Ho₃Mg₃RhGa₂H (space group Amm2) was studied in DFT (r2SCAN), where its ρ_calc equals 6.90 g/cm^3 and its density of states at the Fermi energy equals 0.456 per eV per atom. Within DFT (r2SCAN), LuCuS2 (space group P3m1) is found to have a net magnetization of 0.00 μ_B/atom. BeCN₂ (space group I4̄m2) was studied in DFT (r2SCAN), where its V/N equals 9.5 A^3/atom. Within GW (G₀W₀@r2SCAN), ZnBe₃ReN₅ (space group Cc) is found to have a computed band gap of 2.28 eV. LiAuIn₂ (space group Cmcm) was studied in DFT (r2SCAN), where its ΔH_f equals -0.39 eV atom⁻¹. Within G0W0 with spin-orbit coupling, Ba₂Mg(BO₃)₂ (space group R3̄m) is found to have a computed band gap of 7.67 eV. MgOs₂O₆ (space group P2₁/c) was studied in DFT (r2SCAN), where its largest atomic magnetic moment equals 0.43 μ_B, its J_s equals 0.00 T, its spin polarization ratio at the Fermi energy (absolute value) equals 0.0 % and its energy of the lowest non-ferromagnetic order relative to the ferromagnetic state equals -21 meV per magnetic atom. Li2GeO3 (space group C2/m) was studied in DFT (r2SCAN), where its ρ_calc equals 4.45 g/cm^3, its formation energy ΔE_cp relative to the most competing phases equals -42 meV/atom and its cohesion energy equals 4.73 eV atom⁻¹. In experiments on Li2GeO3 (Cmc21), the density is 3.53 g/cm³ (294 K). KLa2NbO6 (space group P21/c) was studied in r2SCANh, where its net magnetization equals 0.00 μ_B/atom. Within DFT (r2SCAN), Sr2RhH5 (space group I4mm) is found to have a Bader charge on H of -0.48 e. Within DFT (r2SCAN), Ca2ScVO6 (space group P21/c) is found to have a computed min. direct gap of 2.07 eV. AgGaSeS (space group P21/c) was studied in DFT (PBE), where its ΔH_f equals -0.44 eV atom⁻¹. LuAsO₃ (space group Pnma) was studied in r2SCAN+rVV10, where its V/N equals 13.0 A^3/atom. Within DFT (r2SCAN), Mo₇B₂C₃ (space group C2/m) is found to have a ΔH_f of -0.21 eV atom⁻¹. W₂Re₄C₃ (space group Pbcn) was studied in DFT (r2SCAN), where its ΔH_f equals 0.22 eV atom⁻¹. ordered Mg₁.₅Hg₀.₅Tl (space group P6₃/mmc) was studied in DFT (r2SCAN), where its net magnetization equals 0.00 μ_B/atom. Within DFT (r2SCAN), NiAs-type FeS is found to have a V/N of 15.0 A^3/atom. Experimentally, it has a volume of 14.47 Å³/atom (diffraction). (CO₂)(BrCl) (space group P2₁) was studied in r2SCAN+rVV10, where its V/N equals 20.9 A^3/atom. Within DFT (PBE), ZrRu₂S₄ (space group Fd3̄m) is found to have a net magnetization of 0.00 μ_B/atom. Rb₂ZnFeO₄ (space group I4̄) was studied in DFT (PBE), where its net magnetization equals 0.00 μ_B/atom. Within r2SCAN+U, Tl7Mn2F11 (space group Pmm2) is found to have a net magnetization of 0.00 μ_B/atom. Ba₆Mg₇H₂₆ (space group Immm) was studied in DFT (r2SCAN), where its ρ_calc equals 3.30 g/cm^3, its formation energy ΔE_cp relative to the most competing phases equals -1 meV/atom and its cohesion energy equals 2.67 eV atom⁻¹. Within r2SCAN+rVV10, RbOCN (space group Pbcm) is found to have a net magnetization of 0.00 μ_B/atom. Within DFT (r2SCAN), LaMn₂TeO₆ (space group P1) is found to have a net magnetization of 0.00 μ_B/atom.